1. trigonal CaCdO2 (P3121, #152): WC theoretical direct gap E_g,dir 1.606 eV; vs experimental value: Cd0.5Ca0.5O (alloy, Fm-3m): optical gap = 2.83 eV